First-principles data

sodium lanthanum vanadium oxide (NaLa4VO8) (space group Cmmm)
functional: PBE+U
average volume per atom: 14.4 Å3/atom

FeZn3C4 (space group Immm)
functional: LAK
average volume per atom: 10.3 Å3/atom

ordered Hf0.4Ti0.6N (space group Immm)
functional: PBEsol
average volume per atom: 10.2 Å3/atom

HgSiNAs (space group P3m1)
functional: PET-OMAD-S (machine-learned potential)
average volume per atom: 18.4 Å3/atom

Ta2Mo2SeTe7 (space group Pm)
functional: rVV10
average volume per atom: 26.5 Å3/atom

Si2GeSn (space group P3m1), -0.75% uniaxial strain along [1-100]
functional: PET-OMAD-S (machine-learned potential)
average volume per atom: 23.8 Å3/atom

Sc-Nb-Mo-Fe compound ScNbMo2Fe2 (space group Imm2), +0.5% uniaxial strain along [010]
functional: SevenNet-l3i5 (machine-learned potential)
average volume per atom: 15.6 Å3/atom

tantalum oxide (Ta2O5) (space group Pmmn), -1% biaxial strain in the (001) plane
functional: PBE
average volume per atom: 13.9 Å3/atom
lab value: unstrained Ta2O5 (Pmmm): volume 12.73 Å³/atom (diffraction)